Computed values

r2SCAN meta-GGA gives Zr4TaB2 (space group P21/m) a net magnetic moment of 0.0 μB/atom.
r2SCAN+rVV10 gives the (013) surface plane of Fr2Nd2MgCdPo6 (space group Amm2) a surface energy of 0.3 J/m2.
r2SCAN meta-GGA gives Ti3MoC4 (space group R-3m) a volume of 10 Å³/atom.
r2SCAN+rVV10 predicts that Sc2Te2S (space group Fdd2) has a formation energy of -1.6 eV/atom.
r2SCAN meta-GGA predicts that SrScZrN3 (space group P2_1/m) has a formation energy of -1.7 eV/atom.
HSE06 hybrid DFT predicts that Cs10CrO5(N3)5F (space group P1) has a calculated band gap of 1.6 eV.
r2SCAN+rVV10 gives Ni2HfZrS6 (space group C2/m) a volume of 22 Å³/atom.
HSE06 hybrid DFT gives LiSi2N3 (space group P6_1) a formation energy of -1.2 eV/atom.
r2SCAN meta-GGA gives Y2TiN2 (space group I4/mmm) (remark: the magnetic order is undecided) a largest atomic moment of 0.04 μB, a magnetisation of 0.03 T and a size of the spin polarisation at Fermi level of 32 %.
r2SCAN meta-GGA gives MnTe2 (space group P-3m1) a largest atomic moment of 3.69 μB, a magnetisation of 0.44 T, a size of the spin polarisation at Fermi level of 69 % and a lead of parallel spins over the best other order of 56.2 meV per magnetic atom. When MnTe2 (cubic, Pa-3) is measured, the ordered moment is 5 μB (for Mn, 4.2 K).
r2SCAN+rVV10 predicts that Sc2SbS5 (space group P-1) has a volume of 23 Å³/atom.
HSE06 hybrid DFT predicts that MgNiFeRuO6 (space group R3) has a calculated least direct gap of 2.36 eV.
AMSET (on r2SCAN's bands) gives ZnGaAlAs2Se (space group Pmn2_1) a mobility of electrons in the cell of 1326.3 cm²/(V s) and a mobility of holes in the cell of 204.7 cm²/(V s).
r2SCAN+rVV10 predicts that Sn2GeAs4 (space group P-1) has a volume of 27 Å³/atom.
r2SCAN meta-GGA gives Mn3Fe2Ge (space group P2/c) a largest atomic moment of 3.15 μB, a magnetisation of 0.00 T, a size of the spin polarisation at Fermi level of 0.00 % and a lead of parallel spins over the best other order of -54 meV per magnetic atom.
r2SCAN+U predicts that CuNiHfO4 (space group P1) has a density of 7.86 g/cm³ and an energy above competing phases of 129 meV/atom.
r2SCAN+U gives Sc2GaTiO6 (space group P1) a calculated least direct gap of 1.42 eV.
r2SCAN meta-GGA predicts that ScCo2In (space group Fm-3m) has a calculated band gap of 0.0 eV.
r2SCAN meta-GGA gives Ni3Fe5AlCr3O15N (space group Cm) a largest atomic moment of 3.71 μB, a magnetisation of 0.00 T and a lead of parallel spins over the best other order of -232 meV per magnetic atom.
r2SCAN meta-GGA predicts that Fe6CSb2 (space group P-3m1) has a bulk modulus of 121 GPa.
PBEsol against the same mixture relaxed again predicts that NbPt3Si (space group P4/nmm) (compare: mixture) has an energy in PBEsol above the mixture of its competing phases of 25 meV per atom.
evGW0 gives MgAl2S4 (space group Pc) a calculated band gap of 6.0 eV. When MgAl2S4 (Pnma) is measured, the band gap is 4.14 eV (single crystal, 300 K, optical energy gap).
r2SCAN+U gives Ag3NiNbO5 (space group P-1) (remark: the magnetic order is undecided) a largest atomic moment of 1.68 μB, a magnetisation of 0.00 T and a lead of parallel spins over the best other order of 0.0 meV per magnetic atom.
r2SCAN meta-GGA predicts that the (011) surface plane of V2O5 (space group Cmm2) (remark: may be polar) has a surface energy of 0.5 J/m2.
r2SCAN meta-GGA predicts that BeB2N2 (space group Pnnm) has a volume of 7 Å³/atom.
r2SCAN+rVV10 gives PtSiSb2 (space group P2_1/c) a formation energy of -0.3 eV/atom.
HSE06 hybrid DFT gives Tm3ScS6 (space group F222) (remark: 4f levels left out) a calculated band gap of 2.5 eV.
r2SCAN meta-GGA predicts that ordered Ba0.4Ca0.6O (space group R-3m) has a density of 4.85 g/cm³, an energy above competing phases of 69 meV/atom and a cohesive energy of 5.42 eV/atom.
r2SCAN+rVV10 gives GeMoO5 (space group P21/c) a volume of 11 Å³/atom.
derived from G0W0 from HSE06 gives CdTe (space group Im-3) (start: HSE06) a widening of HSE06's gap by G0W0 of 1.04 eV.
r2SCAN+rVV10 gives ScGaSb2 (space group Cmcm) a density of 6.12 g/cm³, an energy above competing phases of 168 meV/atom, a cohesive energy of 3.71 eV/atom and a states at Fermi level of 0.27 per eV per atom.
PBE0 gives B2O3 (space group P32) a volume of 7 Å³/atom. When B2O3 (P3121) is measured, the volume is 9.05 Å³/atom (diffraction).